Task: estimate the PBEsol result for V₃Pd₄ intermetallic (space group P6/mmm).
Answer: density of states within about 0.2 eV of the Fermi energy 0.830 states/eV per atom

Task: estimate the r²SCAN-L result for Rh2CuSi (space group Fm-3m).
Answer: density of states within about 0.2 eV of the Fermi energy 0.388 states/eV per atom and Fermi-surface average of v_F 5.168 10⁵ m/s

Task: estimate the LDA result for Sc2MoAl5 (space group I4mm).
Answer: density of states within about 0.2 eV of the Fermi energy 0.483 states/eV per atom

Q: What does r2SCAN give for ZnLaSn (space group P4/nmm)?
A: The density of states within about 0.2 eV of the Fermi energy is 0.526 states/eV per atom, the isotropically averaged Drude plasma energy is 3.756 eV, the ω_p (basal plane) is 4.096 eV, the Drude ħω_p (c-axis component) is 2.964 eV, the ρ × λ (directional average) is 19.18 10⁻¹⁶ Ω m² and the (ρλ)_ab is 16.90 10⁻¹⁶ Ω m².

Task: estimate the r²SCAN+SOC result for TiVCo2P2 (space group P-4m2).
Answer: density of states within about 0.2 eV of the Fermi energy 0.486 states/eV per atom, largest local spin magnetic moment μ_spin 1.174 μ_B and maximum absolute m_orb over all atomic sites 0.013 μ_B

Task: estimate the TM result for BaMnGe (barium manganese germanide) (space group P4/nmm).
Answer: density of states within about 0.2 eV of the Fermi energy 0.884 states/eV per atom, spin polarization ratio near the Fermi energy -29.88 % and largest local spin magnetic moment μ_spin 3.674 μ_B
Experiment gives it an ordered moment of 3.7 μB (powder, for Mn, neutron diffraction).

Task: estimate the LAK result for NbMo₂ intermetallic (space group Cmmm).
Answer: density of states within about 0.2 eV of the Fermi energy 0.480 states/eV per atom

Q: What does HSE06 give for WNbSe₂Te₂ (space group P-6m2)?
A: The density of states within about 0.2 eV of the Fermi energy is 0.491 states/eV per atom.

Q: What does PBEsol+SOC give for BaCuZn₂ intermetallic (space group R3m)?
A: The density of states within about 0.2 eV of the Fermi energy is 0.598 states/eV per atom and the Fermi-surface average of v_F is 5.264 10⁵ m/s.

Task: estimate the HSE06 result for Cu5AgSi (space group P4/mmm).
Answer: density of states within about 0.2 eV of the Fermi energy 0.245 states/eV per atom

Q: What does LDA give for V₂Ta intermetallic (space group P-3m1) (at the lattice parameters of V₂W)?
A: The density of states within about 0.2 eV of the Fermi energy is 1.453 states/eV per atom and the Fermi-surface average of v_F is 3.152 10⁵ m/s.

Task: estimate the r2SCAN result for Au (space group Im-3m).
Answer: density of states within about 0.2 eV of the Fermi energy 0.271 states/eV per atom, Fermi-surface average of v_F 14.63 10⁵ m/s and energy relative to fcc 21.98 meV per atom